How well do first-principles methods describe C4H4N6O5 (P21/c)?

Volume
- calculated, rVV10: 9.577 Å³/atom
- calculated, SevenNet-l3i5+D3(BJ) (machine-learned potential): 9.56 Å³/atom
- calculated, r2SCAN+D3(BJ): 9.487 Å³/atom
- calculated, r2SCAN+rVV10: 9.32 Å³/atom
- calculated, HSE06+D3: 9.723 Å³/atom
- lab: 9.84 Å³/atom (294 K, diffraction)

Band gap
- calculated, r2SCAN+D3(BJ): 1.53 eV
- calculated, r2SCAN+D4: 1.57 eV
- calculated, HSE06+D3: 2.44 eV
- calculated, MS-B86bl: 1.57 eV
- calculated, LDA: 1.34 eV
- calculated, HISS+SOC: 2.85 eV
- calculated, r2SCAN+rVV10: 1.50 eV
- calculated, rVV10: 1.18 eV
- lab: 2.45 eV (optical gap, 295 K, optical absorption edge)